r2SCAN with independent particles and G0W0's gap, at long wavelengths predicts that Al2Si2O7 (C2/c) (gap: G0W0, wavelength: 308, thickness: 500) has a long-wave refractive index by independent particles of 1.56 and a long-wave birefringence by independent particles of 0.013. In the lab, Al2Si2O7 (high-pressure phase) shows a refractive index of 1.757 (at 589 nm, mean index, synthesised above about 100 kbar, possible OH content). r2SCAN with independent particles and HSE06's gap, at long wavelengths gives orthorhombic calcium hafnate (gap: HSE06, wavelength: 589, thickness: 500) a long-wave refractive index by independent particles of 1.96 and a long-wave birefringence by independent particles of 0.015. r2SCAN with independent particles and r2SCAN+rVV10's gap, at long wavelengths predicts that AuSiP (R3m) (gap: own, wavelength: 589, thickness: 500) has a long-wave refractive index by independent particles of 3.60 and a long-wave birefringence by independent particles of 0.064. r2SCAN with independent particles and r2SCANh's gap, at long wavelengths predicts that Cu2ZnSiSe4 (Pmn21) (gap: own, wavelength: 589, thickness: 500) has a long-wave refractive index by independent particles of 2.703 and a long-wave birefringence by independent particles of 0.083. r2SCAN with independent particles and G0W0's gap, at long wavelengths predicts that α-Ga2O3 (R-3c) (gap: G0W0, wavelength: 193, thickness: 500) has a long-wave refractive index by independent particles of 1.88 and a long-wave birefringence by independent particles of 0.026. In the lab, Ga2O3 (R-3c) shows a refractive index of 2.01 (film, 269 nm, at 633 nm, spectroscopic ellipsometry). r2SCAN with independent particles and HSE06's gap, at long wavelengths predicts that Ba2MgB2O6 (R-3m) (gap: HSE06, wavelength: 420, thickness: 500) has a long-wave refractive index by independent particles of 1.783 and a long-wave birefringence by independent particles of 0.083. r2SCAN with independent particles and HSE06's gap, at long wavelengths gives Ga2GeTe (I-42d) (gap: HSE06, wavelength: 589, thickness: 500) a long-wave refractive index by independent particles of 3.49 and a long-wave birefringence by independent particles of 0.019. r2SCAN with independent particles and HSE06's gap, at long wavelengths predicts that Ta2Bi4O11 (P-1) (gap: HSE06, wavelength: 589, thickness: 500) has a long-wave refractive index by independent particles of 2.31 and a long-wave birefringence by independent particles of 0.038. r2SCAN+U with independent particles and r2SCAN+U's gap, at long wavelengths predicts that V13MgO18 (P1) (gap: own, wavelength: 227, thickness: 500) has a long-wave refractive index by independent particles of 2.96 and a long-wave birefringence by independent particles of 0.697. r2SCAN+U with independent particles and HSE06's gap, at long wavelengths gives MoV3O6 (R3) (gap: HSE06, wavelength: 589, thickness: 50) a long-wave refractive index by independent particles of 2.44 and a long-wave birefringence by independent particles of 0.027. r2SCAN with independent particles and HSE06's gap, at long wavelengths gives AsTeSe2 (P1) (gap: HSE06, wavelength: 589, thickness: 500) a long-wave refractive index by independent particles of 2.696 and a long-wave birefringence by independent particles of 0.460. r2SCAN with independent particles and HSE06's gap, at long wavelengths gives ZnGeAsP (I212121) (gap: HSE06, wavelength: 589, thickness: 500) a long-wave refractive index by independent particles of 3.263 and a long-wave birefringence by independent particles of 0.032. r2SCAN with independent particles and G0W0's gap, at long wavelengths predicts that Tl3F5 (Pnma) (gap: G0W0, wavelength: 589, thickness: 500) has a long-wave refractive index by independent particles of 1.786 and a long-wave birefringence by independent particles of 0.010. r2SCAN with independent particles and HSE06's gap, at long wavelengths gives ZnMg2Te3 (Cc) (gap: own, wavelength: 589, thickness: 500) a long-wave refractive index by independent particles of 2.41 and a long-wave birefringence by independent particles of 0.006. r2SCAN with independent particles and r2SCANh's gap, at long wavelengths predicts that SnPb3Te4 (P4/mmm) (gap: own, wavelength: 589, thickness: 500) has a long-wave refractive index by independent particles of 4.87 and a long-wave birefringence by independent particles of 0.039. r2SCAN+U with independent particles and r2SCAN+U's gap, at long wavelengths gives popovite (Cu5O10As2) (gap: own, wavelength: 589, thickness: 30) a long-wave refractive index by independent particles of 2.11 and a long-wave birefringence by independent particles of 0.150. r2SCAN with independent particles and HSE06's gap, at long wavelengths gives Aurivillius-phase lead bismuth niobate (Cmc21) (gap: HSE06, wavelength: 248, thickness: 500) a long-wave refractive index by independent particles of 2.31 and a long-wave birefringence by independent particles of 0.032. r2SCAN+U with independent particles and r2SCAN+U's gap, at long wavelengths predicts that Ga4V2O9 (C2/m) (gap: own, wavelength: 589, thickness: 30) has a long-wave refractive index by independent particles of 2.05 and a long-wave birefringence by independent particles of 0.068. r2SCAN with independent particles and HSE06's gap, at long wavelengths predicts that Bi2Ca2Sr2O (I4/mmm) (gap: HSE06, wavelength: 248, thickness: 500) has a long-wave refractive index by independent particles of 2.86 and a long-wave birefringence by independent particles of 0.097. r2SCAN with independent particles and HSE06's gap, at long wavelengths predicts that Al2SiTe (I-42d) (gap: HSE06, wavelength: 589, thickness: 500) has a long-wave refractive index by independent particles of 3.06 and a long-wave birefringence by independent particles of 0.020. r2SCAN with independent particles and HSE06's gap, at long wavelengths gives Mn2TmO5 (Pbam) (gap: HSE06, wavelength: 365, thickness: 500) a long-wave refractive index by independent particles of 2.29 and a long-wave birefringence by independent particles of 0.131. r2SCAN with independent particles and HSEsol's gap, at long wavelengths gives CdBa2AsP (Cmc21) (gap: own, wavelength: 589, thickness: 500) a long-wave refractive index by independent particles of 3.04 and a long-wave birefringence by independent particles of 0.036. r2SCAN with independent particles and HSE06's gap, at long wavelengths gives Ruddlesden-Popper barium orthoplumbate (gap: HSE06, wavelength: 589, thickness: 500) a long-wave refractive index by independent particles of 2.095 and a long-wave birefringence by independent particles of 0.083. r2SCAN+rVV10 with independent particles and HSE06's gap, at long wavelengths gives Ga2Se5 (I4/m) (gap: HSE06, wavelength: 800, thickness: 500) a long-wave refractive index by independent particles of 3.165 and a long-wave birefringence by independent particles of 0.701. r2SCAN with independent particles and HSE06's gap, at long wavelengths predicts that orthorhombic dicalcium silicide (gap: HSE06, wavelength: 589, thickness: 500) has a long-wave refractive index by independent particles of 3.56 and a long-wave birefringence by independent particles of 0.100. In experiments on Ca2Si (Pnma), the refractive index is 3.53 (film, transmission and reflection spectra). r2SCAN with independent particles and HSE06's gap, at long wavelengths gives BiAs3Te6 (R3m) (gap: HSE06, wavelength: 193, thickness: 500) a long-wave refractive index by independent particles of 7.85 and a long-wave birefringence by independent particles of 0.530. r2SCAN+U with independent particles and HSE06's gap, at long wavelengths predicts that Sr2V3O9 (Cc) (gap: HSE06, wavelength: 270, thickness: 500) has a long-wave refractive index by independent particles of 2.02 and a long-wave birefringence by independent particles of 0.036. r2SCAN with independent particles and HSE06's gap, at long wavelengths predicts that ZrSiO4 (I41/amd) (gap: HSE06, wavelength: 589, thickness: 500) has a long-wave refractive index by independent particles of 1.888 and a long-wave birefringence by independent particles of 0.057. Experiment gives ZrSiO4 (I41/amd) a refractive index of 1.923 (zircon, white light) and a size of the birefringence of 0.059 (zircon, high-type zircon). r2SCAN+U with independent particles and r2SCAN+U's gap, at long wavelengths predicts that CrPtSbO6 (P21) (gap: own, wavelength: 589, thickness: 50) has a long-wave refractive index by independent particles of 2.53 and a long-wave birefringence by independent particles of 0.187. r2SCAN with independent particles and HSE06's gap, at long wavelengths gives BaGeS3 (P21/c) (gap: HSE06, wavelength: 589, thickness: 500) a long-wave refractive index by independent particles of 2.21 and a long-wave birefringence by independent particles of 0.115. r2SCAN with independent particles and HSE06's gap, at long wavelengths gives Cu2AlBSe4 (I-4) (gap: HSE06, wavelength: 800, thickness: 500) a long-wave refractive index by independent particles of 2.655 and a long-wave birefringence by independent particles of 0.013. r2SCAN+rVV10 with independent particles and G0W0's gap, at long wavelengths gives chalcostibite CuSbS2 (Pnma) (gap: G0W0, wavelength: 589, thickness: 30) a long-wave refractive index by independent particles of 3.55 and a long-wave birefringence by independent particles of 0.156.